First-principles data

We ran r2SCAN meta-GGA on Fe9Ni16Ag2Hg in P4/mmm (remark: the magnetic order is undecided) and found that its site magnetic moment (max.) is 3.16 μB, its net magnetization is 1.21 T, its abs(P(E$_F$)) is 62 % and its energetic preference for ferromagnetism over the lowest-lying alternative ordering is 0.0 meV per magnetic atom.
We ran HSE06 hybrid DFT on wolframite-type MoNiO$_4$ and found that its site magnetic moment (max.) is 1.71 μB, its net magnetization is 0.00 T and its energetic preference for ferromagnetism over the lowest-lying alternative ordering is -10 meV per magnetic atom. As measured, MoNiO4 (C2/m) has an ordered moment of 1.45 μB (for Ni, 1.5 K, neutron powder diffraction).
When In$_2$Mn$_3$Cl$_8$ in P6$_3$/mmc, No. 194 is calculated with r²SCAN+rVV10, the site magnetic moment (max.) is 4.42 μB, the net magnetization is 0.00 T and the energetic preference for ferromagnetism over the lowest-lying alternative ordering is -4 meV per magnetic atom.
We ran r2SCAN meta-GGA on SnZnBa$_6$O$_2$ in Amm2, No. 38 and found that its site magnetic moment (max.) is 0.37 μB, its net magnetization is 0.00 T, its abs(P(E$_F$)) is 0.00 % and its energetic preference for ferromagnetism over the lowest-lying alternative ordering is -72 meV per magnetic atom.
When ReBiO$_4$ in C2/c, No. 15 is calculated with r2SCAN meta-GGA, the site magnetic moment (max.) is 0.57 μB, the net magnetization is 0.00 T, the abs(P(E$_F$)) is 0.00 % and the energetic preference for ferromagnetism over the lowest-lying alternative ordering is -34 meV per magnetic atom.
We ran r2SCAN meta-GGA on Fe14Cu3Al10Si in Pmm2 and found that its site magnetic moment (max.) is 2.79 μB, its net magnetization is 0.00 T and its abs(P(E$_F$)) is 0.00 %.
When KSn30TcSe32 in P1 is calculated with r²SCAN+rVV10, the site magnetic moment (max.) is 2.64 μB, the net magnetization is 0.00 T and the energetic preference for ferromagnetism over the lowest-lying alternative ordering is -5 meV per magnetic atom.
We ran r2SCAN meta-GGA on TaIr$_3$Y$_4$O$_{14}$ in R$\bar{3}$m, No. 166 and found that its site magnetic moment (max.) is 0.26 μB, its net magnetization is 0.00 T and its energetic preference for ferromagnetism over the lowest-lying alternative ordering is -7 meV per magnetic atom.
We ran r2SCAN meta-GGA on VZnMgO$_4$ in Imma, No. 74 and found that its site magnetic moment (max.) is 0.76 μB, its net magnetization is 0.00 T and its energetic preference for ferromagnetism over the lowest-lying alternative ordering is -18 meV per magnetic atom.
When Ni$_2$GeO$_4$ in Pnma, No. 62 is calculated with r²SCAN+U, the site magnetic moment (max.) is 1.71 μB, the net magnetization is 0.00 T and the energetic preference for ferromagnetism over the lowest-lying alternative ordering is -10 meV per magnetic atom. When Ni2GeO4 (cubic, Fd-3m) is measured, the ordered moment is 2.2 μB (for Ni, 4.2 K).
We ran r²SCAN+U on RhFe$_3$Ni$_2$O$_8$ in C2/m, No. 12 and found that its site magnetic moment (max.) is 3.95 μB, its net magnetization is 0.08 T and its energetic preference for ferromagnetism over the lowest-lying alternative ordering is -172 meV per magnetic atom.
We ran r²SCAN+U on Mo$_{16}$NiMg$_7$O$_{32}$ in Cmm2, No. 35 (remark: the magnetic order is undecided) and found that its site magnetic moment (max.) is 1.75 μB and its net magnetization is 0.00 T.